Calculated properties

[r²SCAN] NaTaWB₆ (Pbam, No. 55): calculated band gap Eg = 0.0 eV
[r²SCAN] NaFe₂Al₆Si₃ (P6/mmm, No. 191): calculated band gap Eg = 0.0 eV
[HSE06] SnB₄O₇ (P2₁2₁2, No. 18): calculated band gap Eg = 4.9 eV
[r²SCAN] Cs₃AsO₄ (Fmm2, No. 42): calculated band gap Eg = 3.7 eV
[DD-RSH-CAM with spin-orbit coupling] Zn2P2Se6 (R-3): calculated band gap Eg = 2.5 eV
[HSE06] KHf2(AsO4)3 (R-3c): calculated band gap Eg = 6.3 eV
[HSE06] KAlBr₄ (Pnna, No. 52): calculated band gap Eg = 5.4 eV
[HSE06] LiPmCu2As2 (P-3m1) (remark: 4f levels left out): calculated band gap Eg = 0.0 eV
[HSE06] KTaN₂ (I-42d, No. 122): calculated band gap Eg = 3.7 eV; vs experiment: KTaN2 (Pbca): band gap 2.5 eV (powder, diffuse reflectance)
[r2SCAN+rVV10] Cs₂SnO₃ (Cmcm, No. 63): calculated band gap Eg = 3.3 eV
[r²SCAN] Th₅SbTe₄ (I4/m, No. 87): calculated band gap Eg = 0.0 eV
[DD-r2SCANH with spin-orbit coupling] ZrOSe (R-3m, No. 166): calculated band gap Eg = 2.1 eV